DFT results

We ran DFT-r2SCAN on Cs3TeO4F (P-43m) (+3% biaxial strain in the (111) plane) and found that its lattice constant a is 6.257 Å, its density is 4.139 g/cm³, its mean distance to the nearest neighbour is 2.368 Å, its shortest distance from F to its first shell of neighbours is 3.048 Å, its longest distance from F to its first shell of neighbours is 3.210 Å and its strain normal to the (111) plane is -2.392 %. When MgPb$_2$S$_2$Se (P$\bar{3}$m1) (with the lattice vectors of Pb$_2$CdS$_2$Se) is calculated with OFR2, the calculated smallest direct gap is 0.931 eV. When wurtzite-derived Mg$_2$PN$_3$ is calculated with MACE-MPA-0 (machine-learned potential), the volume is 11.0 Å³ per atom. Experiment gives it a volume of 10.87 Å³/atom (diffraction). When ordered SrRu$_2$GeAs$_{0.5}$P$_{0.5}$ (Amm2) (-1% (100) biaxial strain) is calculated with MACE-MPA-0 (machine-learned potential) (remark: without LO-TO splitting), the highest zone-center phonon is 328 cm⁻¹. When ordered CdS$_{0.5}$Se$_{0.5}$ (R3m) is calculated with GLLB-SC, the calculated band gap is 1.62 eV. We ran DFT-HSE06 on Lu$_2$O$_2$Te (P$\bar{3}$m1) and found that its lowest optical phonon at the zone centre (negative if imaginary) is 99.29 cm⁻¹. We ran DFT (LDA) on NbGe$_2$ (I4/mmm) (with the lattice vectors of WGe$_2$) and found that its density of states within about 0.2 eV of the Fermi level is 0.302 states/eV per atom and its mean Fermi velocity is 7.025 10⁵ m/s. When SnHf$_2$C MAX phase is calculated with DFT-HSE06, the volume is 17.3 Å³ per atom. We ran SevenNet-l3i5 (machine-learned potential) on Cd2OS (P3m1) (at 0.5 GPa) and found that its volume is 21.1 Å³ per atom. When In$_2$AgPS$_2$ (I$\bar{4}$m2) is calculated with DFT-r2SCAN, the formation energy is -0.50 eV per atom. We ran B1WC on Al$_2$GaAs$_3$ (I$\bar{4}$m2) (at 3 GPa) and found that its calculated band gap is 2.05 eV. We ran DFT (LDA) on ZrS (P-62m) and found that its volume is 18.9 Å³ per atom. When ZrS (P4/nmm) is measured, the volume is 19.88 Å³/atom (diffraction).